Calculated properties

formula & space group & method & remark & result & experimental value \\
\hline
LuTa3O9 & P21/m & r2SCAN+rVV10 & - & net magnetization 0.0 μ_B/atom & - \\
AgHgBr3 & P21/m & r2SCAN+D4 & - & bulk modulus B0 16 GPa & - \\
trigonal Co₄Fe₃Ge₂ & P-3m1 & DFT-r2SCAN & - & net magnetization 1.6 μ_B/atom & - \\
monoclinic BaLa₂Te₅O₁₄ & C2/c & DFT-HSE06 & - & calculated minimum vertical gap between the valence and conduction bands 4.76 eV & - \\
cubic SnIn₄S₄ & Pa-3 & DFT-HSE06 & - & calculated energy gap 2.1 eV & - \\
(110)-oriented monoclinic Bi₂K₃ surface & C2/c & r2SCAN+rVV10 & - & surface formation energy 0.3 J m-2 & - \\
ZrSnO3 & I4/m & DFT-HSE06 & - & calculated energy gap 2.5 eV & - \\
orthorhombic Cr₃V₁₃ & Amm2 & DFT-r2SCAN & - & mean atomic volume 13 Å^3/atom & - \\
X2-LSO & C2/c & DFT-HSE06 & - & calculated minimum vertical gap between the valence and conduction bands 6.18 eV; calculated band gap including spin-orbit coupling 6.17 eV; mass density 7.33 g cm⁻³; energy relative to competing phases -11 meV/atom & optical gap 6.6 eV (8 K), density 7.4 g/cm³ \\
rhombohedral MoHf₁₅Y₁₆O₅₆ & R-3m & DFT-r2SCAN & - & formation energy per atom -3.8 eV/atom & - \\
monoclinic Ba₃YCr₄P₈O₃₂ & C2 & r2SCAN+U & - & bulk modulus B0 72 GPa & - \\
orthorhombic Ga₄Co₄Ho₃ & Immm & revTPSS & 4f moments left out & highest magnetic moment on any atom 0.91 μB; magnetic polarization J 0.00 T; absolute value of the spin polarization at EF 0.00 %; energy of the lowest non-ferromagnetic order relative to the ferromagnetic state -12 meV per magnetic atom & - \\